At the DFT (r2SCAN) level, Ni3Cu2Be4Bi (P4/nmm) shows an average volume per atom of 11.9 Å^3/atom.

According to DFT (r2SCAN), SrLaAlO4 (No. 107) has an average volume per atom of 12.7 Å^3/atom.

At the DFT (r2SCAN) level, CoReN2 (No. 187) shows an average volume per atom of 10.7 Å^3/atom.

According to DFT (r2SCAN), Ni5Zn2SiB2 (No. 127) has an average volume per atom of 10.2 Å^3/atom.

According to DFT (r2SCAN), Ta4Os (No. 87) has an average volume per atom of 17.1 Å^3/atom.

At the r²SCAN+U level, Ca2Fe2O5 (No. 164) shows an average volume per atom of 12.8 Å^3/atom. In experiments on Ca2Fe2O5 (Pnma), the volume is 12.40 Å³/atom (diffraction).

At the HSE06+D3 level, KMg2BiTe (No. 62) shows an average volume per atom of 29.3 Å^3/atom.

At the DFT (r2SCAN) level, Hf9Si8N16 (No. 12) (no spin) shows an average volume per atom of 12.5 Å^3/atom.

At the r²SCAN0 level, Cs3AsO3 (No. 167) shows an average volume per atom of 27.1 Å^3/atom.

According to r²SCAN+D4, TiSiTe (No. 130) has an average volume per atom of 21.5 Å^3/atom.

At the DFT (r2SCAN) level, Ni2Cu4Ag4Al5 (No. 139) shows an average volume per atom of 13.6 Å^3/atom.

At the DFT (r2SCAN) level, CsPt2Sn (No. 59) shows an average volume per atom of 30.0 Å^3/atom.